Simulation summary

Crystal  Space group  Case  Method  Remark  Result  experiment
zirconium tungsten nitride Zr3WN6  Cmc21  Vac(W)×, 40-atom cell, from the pure elements  optB88-vdW  doubtful: it includes the strain energy of another functional's geometry  energy of formation 4.52 eV  -
Sc4IrCoNi2  R-3m  -  GAM  -  N(E) within ~0.2 eV of EF 0.637 states/eV per atom  -
Ca2LaIn9  P4/mmm  Zn substituting for In (site 4 of 4), 1 in 18  r²SCAN+SOC  doubtful: it includes the strain energy of another functional's geometry  substitution energy 0.56 eV  -
La-Ti-Pd compound La3TiPd12  P4/mmm  Vac(Pd)× (site 1 of 5), 32-atom cell  r²SCAN+SOC  -  N(E) within ~0.4 eV of EF 0.268 states/eV per atom  -
strontium manganese germanide SrMnGe  P4/nmm  -  DFT (PBEsol)  -  calculated energy band gap 0.00 eV  -
yttrium selenide fluoride (YSeF)  P63/mmc  (11-20) surface plane, 5.9 Å film  r²SCAN+SOC  -  surface energy per unit area 0.89 J/m²  -
Hf-Zn-Ga compound Hf2Zn2Ga  Cmmm  (1 1 0) surface plane, 4.0 Å film  mTASK  -  E_vac − EF 3.72 eV  -
CaZrO3  Cmcm  -  DFT (PBEsol)  -  mean atomic volume 12.4 Å^3/atom  CaZrO3 (Pm-3m): volume = 12.99 Å³/atom (diffraction)
Ca4ZnAl  P4/mmm  (110) surface, 10.4 Å film  OFR2  doubtful: it includes the strain energy of another functional's geometry  surface energy per unit area 0.63 J/m²  -
Pd5AgP  P4/mmm  -  DFT (PBEsol)  -  N(E) within ~0.4 eV of EF 0.548 states/eV per atom  -
(11-20) ordered Sn0.8Ge0.2Te surface  R-3m  8.8 Å film  DFT-LDA  doubtful  calculated lowest direct bandgap 0.506 eV  -
palladium sulfide Pd3S2  R32  (10-11) surface plane, 17.5 Å film  DFT (PBEsol)  -  E_vac − EF 4.87 eV  -
ordered Mg0.5Zn0.5Se  P1  Ga(Zn) (site 2 of 3), 1 in 6  HSE06 hybrid DFT  doubtful: a missing or small moment may come from starting with too little spin, or none  calculated max. energy gap near EF 2.047 eV; calculated E_LUMO − E_HOMO 0.000 eV; total spin magnetic moment of the cell 0.000 μB; largest on-site spin moment 0.000 μB  -
scandium indium chromium fluoride ScInCrF6  C2  (1 0 0) surface plane, 11.6 Å film  HSE06 hybrid DFT  -  magnetization M 0.44 μB/atom  -
indium gallium telluride InGaTe  P3m1  -  r2SCAN meta-GGA  -  N(E) within ~0.2 eV of EF 0.306 states/eV per atom; ⟨vF⟩ 8.129 10⁵ m/s  -
hafnium platinum palladium telluride HfPtPd2Te8  P3m1  -  BLYP  -  N(E) within ~0.4 eV of EF 0.427 states/eV per atom  -
ZnHgSe2  Cm  -  r2SCAN meta-GGA  -  average electron effective mass 0.05 m_e  -
Ba-Pd-Au compound BaPd2Au  R-3m  (11-20) surface plane, 6.9 Å film  r²SCAN+SOC  -  E_vac − EF 3.48 eV  -
Zr-Co-Rh-Ni compound Zr4Co3Rh3Ni6  Fmmm  -  PET-OMat-S (machine-learned potential)  -  isotropic shear modulus μ (Hill approximation) 86.09 GPa; aggregate Young's modulus Y (VRH) 221.8 GPa; largest normal-mode wavenumber at the simulation cell's Brillouin-zone center 246.8 cm^-1; mixing enthalpy with respect to Pmmm Zr2Rh3Ni3 and Pmmm Zr2Co3Ni3 9.443 meV per atom; polycrystalline Poisson's ratio ν (Hill average) 0.288; speed of sound (longitudinal, polycrystalline) 5.643 km/s  -
zirconium telluride Zr3Te  P4/mmm  -  SevenNet-0 (machine-learned potential)  -  c44 43.94 GPa; polycrystalline Poisson's ratio ν (Hill average) 0.341; speed of sound (longitudinal, polycrystalline) 4.652 km/s; shear sound speed (polycrystalline) 2.286 km/s; Debye characteristic temperature from elastic data 270.8 K  -
Mg2CdHgSe4  I-4  -  DFT (PBEsol)  -  ΔHf -0.79 eV per atom  -
Ac2SiBr2  P-3m1  sheet, 1 layer  rVV10  -  conduction band minimum below the vacuum level 4.29 eV  -
(1 0 0) La3Ni2N3P2 surface  I4/mmm  5.7 Å film  DFT (PBEsol)  -  E_vac − EF 2.68 eV  -
manganese iron sulfide MnFeS2  P-4m2  free-standing 2D crystal, 1 layer  r²SCAN+D3(BJ)  -  N(E) within ~0.2 eV of EF 0.879 states/eV per atom; spin polarisation in the vicinity of the Fermi level 2.96 %; largest on-site spin moment 3.672 μB  -